Computed values

formula & symmetry & system & experiment & theory & theoretical E$_g$ (direct) [eV] \\
\hline
HfSSe & P3m1 & +4.5% uniaxial strain along [0001], other dimensions held & - & GW (G₀W₀@PBE) & 2.462 \\
1T-platinum disulfide & - & - & - & hybrid DFT (HSE06) & 1.598 \\
alpha-quartz silica & - & - & SiO2 (P42/mnm): optical gap = 8.75 eV (single crystal, 290 K, optical absorption threshold) & DFT (r2SCAN) & 6.835 \\
ordered Sn$_{0.75}$Ge$_{0.25}$O$_2$ & P2/m & - & - & HSE06@PBE & 2.299 \\
O$_8$SiSn$_2$Ti & P3m1 & at 4 GPa & - & HSEsol & 5.153 \\
zinc-blende GaN & F-43m & - & band gap = 3.24 eV (zincblende, 300 K, direct) & DFT (r2SCAN) & 2.119 \\
lanthanum niobate & I4$_1$/a & - & LaNbO4 (C2/c): optical gap = 4.35 eV (from a fit that allows for excitons, at an unstated temperature, by diffuse reflectance, on a powder) & DFT (r2SCAN) & 4.717 \\
rock-salt lead telluride & - & +2% uniaxial strain along [001], other dimensions held & unstrained PbTe (rocksalt, Fm-3m): smallest direct gap = 0.32 eV (300 K, direct) & HSE06@PBE & 1.169 \\
H$_4$N$_2$NaRb & Pm & at 3 GPa & - & GW (G₀W₀@PBEsol) & 3.898 \\
yttrium tantalate & I$\bar{4}$m2 & - & YTaO4 (C2/c): band gap = 5.0 eV (transmittance) & DFT (PBE) & 3.038 \\
CuInPI & I212121 & +3% biaxial strain in the (100) plane & - & DFT-LDA & 0.457 \\
ordered W$_{0.25}$Mo$_{0.75}$O$_3$ & Pm & -0.75% biaxial strain in the (001) plane & - & DFT (PBE) & 2.060 \\
C$_5$GeSi$_6$ & P31m & -2% biaxial strain in the (0001) plane & - & HSE06@PBE & 2.024 \\
ordered Ga$_{0.5}$Al$_{0.5}$As & Pmc2$_1$ & - & - & HSE06@PBE & 1.770 \\
BeLiSb & P6$_3$mc & - & - & GW (G₀W₀@PBE) & 1.743 \\
GeHfO$_4$ & Cmmm & - & - & hybrid DFT (HSE06) & 3.158 \\
BeP$_2$SSc$_2$ & P$\bar{6}$m2 & at 6 GPa & - & PBE0 & 2.410 \\
gallium telluride & - & ultrathin sheet & - & DFT (PBEsol) & 1.989 \\
PbWO5 & Pm & - & - & mBJ & 2.230 \\
cubic strontium titanate & Pm$\bar{3}$m & - & smallest direct gap = 3.77 eV (cubic perovskite, single crystal, 300 K, spectroscopic ellipsometry) & HSE03 & 3.300 \\
HfPtS$_2$Se$_2$ & P2/m & - & - & HSE06@PBE & 1.443 \\
zirconium(IV) nitride & Fd$\bar{3}$m & - & Zr3N4 (cubic (c-Zr3N4), I-43d): band gap = 1.6 eV & DFT-LDA & 0.608 \\
GeSi2N4 & Cc & -3% uniaxial strain along [001], other dimensions held & - & HSE06@PBE & 5.153 \\
Ag$_5$F$_3$I$_2$ & Immm & at 4.5 GPa & - & mBJ & 1.739 \\
GaIn$_3$SSe$_3$ & P3m1 & -4.5% biaxial strain in the (0001) plane & - & B3LYP & 2.452 \\
cesium sodium indium chloride & Fm$\bar{3}$m & - & optical gap = 4.9 eV (powder, UV-vis absorption) & DFT (PBE) & 2.755 \\
O$_8$SiTi$_3$ & Pm & - & - & hybrid DFT (HSE06) & 4.569 \\
BaO$_6$SrZr$_2$ & P4/mmm & -0.8% biaxial strain in the (110) plane & - & HSE06@PBE & 5.348 \\
ordered MgS$_{0.5}$Te$_{0.5}$ & P3m1 & -1.2% biaxial strain in the (11-20) plane & - & WC & 1.386 \\
zirconium nickel tin half-Heusler & - & -1% biaxial strain in the (001) plane & unstrained ZrNiSn (half-Heusler, F-43m): smallest direct gap = 1.0 eV (single crystal, optical reflectivity with Kramers-Kronig analysis) & GW (G₀W₀@PBE) & 1.576 \\
ordered Sc$_{0.5}$Al$_{0.5}$N & P$\bar{6}$m2 & - & - & GW (G₀W₀@PBE) & 2.731 \\
gallium phosphate & I$\bar{4}$ & - & GaPO4 (P3121): band gap = 7.1 eV & DFT (r2SCAN) & 5.781 \\